orthorhombic Sc3Rh (Pnma) by r²SCAN → reflectance at 450 nm 42 %, reflectance at 550 nm 50 %, reflectance at 633 nm 54 %, reflectance at 650 nm 54 %
AuInTe (P3m1) by r2SCAN+rVV10 → width of the hyperbolic region 0.00 eV, average interband dielectric loss factor ε″ over the 800–2500 nm band 28
rhombohedral SrTiO3 (R-3c) by r²SCAN → in-plane (ab) electron effective mass 0.71 m_e, electron m* (∥ c) 0.71 m_e; vs experimental value: SrTiO3 (Pm-3m): electron mass = 1.5 mₑ (a cyclotron mass, at a low temperature, by quantum oscillations, on electron-doped single crystals); SrTiO3 (phase not stated): electron mass = 4.9 m_e (5.3e+20 carriers per cm³, 4.2 K, density-of-states, all ellipsoids, n-type hydrogen-reduced, magnetic susceptibility)
orthorhombic Ca2Rh3Ga5 (Ibam) by r²SCAN → atomic volume 18.0 Å³/atom
monoclinic Sc6C3S (P21/m) by r²SCAN → electric field gradient (EFG) V_zz at sulfur nuclei 2.01 ×10²¹ V/m², η_Q(S) 0.50, modulus of the sulfur nuclear quadrupole coupling e²Qq/h 3.37 MHz, highest NQR transition frequency for S 1.76 MHz
monoclinic MnNBr3 (C2/m) by r2SCAN+U+rVV10 → total magnetic moment per atom 0.00 μB/atom
tetragonal LaY2SnN (P4/mmm) by r²SCAN → ε′(633 nm) 3.0, ε″(633 nm) 6.7
C4H5AgN2 (P21/c) by r2SCAN+rVV10 shifted to the HSE06 gap → refractive index at 589 nm for light polarized at 14° to a 1.78, refractive index along the b axis at 589 nm 1.91, principal index of refraction at λ = 589 nm with vibration direction 18° from c 1.98